Formula, Space group, Case, lab value, Method, Remark, Result
rhombohedral ScCuO2, -, +1.5% isotropic strain within the (11-20) plane, unstrained ScCuO2 (R-3m): volume 12.75 Å³/atom (diffraction), HSE06, -, volume 13.0 Å³/atom
Rb4H4TeS3, Cm, -, -, HSE06, -, computed smallest direct gap 2.326 eV
AgRhS2, R-3m, -, -, MACE-MPA-0 (machine-learned potential), -, lowest optical phonon at the zone centre (negative if imaginary) 57.77 cm⁻¹
NbVAu2, "P4/mmm, no. 123", -, -, PBEsol, -, elastic constant C13 186.0 GPa; elastic constant C33 269.8 GPa; elastic constant C44 119.4 GPa; Poisson's ratio (Hill average) 0.348; longitudinal speed of sound in a polycrystal 4.536 km/s; transverse speed of sound in a polycrystal 2.192 km/s
Ni3Si, Pm-3m, -, -, PBEsol+DMFT, -, largest lasting moment of a d shell in the paramagnet 0.075 μB; largest instantaneous moment of a d shell 1.002 μB; mass enhancement of the quasiparticles 1.487
YSn, "Cmcm, no. 63", -, -, PBEsol, -, volume 26.6 Å³/atom
In6PSb4As, C2, -, -, PET-MAD-S 1.6 (machine-learned potential), -, volume 32.1 Å³/atom
MnCN2, "P-6m2, no. 187", with the lattice vectors of FeCN2, -, PBEsol, -, mean distance to the nearest neighbour 1.458 Å; mean distance from the Mn site to its 6 nearest neighbours 2.109 Å
CaAuCu, Imm2, -, -, HSE06, -, density of states within about 0.2 eV of the Fermi level 0.317 states/eV per atom; shear modulus (Hill average) 24.50 GPa; Young's modulus (Hill average) 64.93 GPa; Poisson's ratio (Hill average) 0.325; longitudinal speed of sound in a polycrystal 3.445 km/s; transverse speed of sound in a polycrystal 1.754 km/s
Ba6SSe3Te2, C2/m, -, -, AM05, doubtful: it includes the strain energy of another functional's geometry, formation energy -1.93 eV/atom
VMo5Ge2, P-4m2, -, -, HSE06, -, density of states within about 0.2 eV of the Fermi level 0.392 states/eV per atom
Cs2PbMnBr6, P-3m1, -, -, r²SCAN, doubtful, hole mass (harmonic mean over directions) 2.006 m_e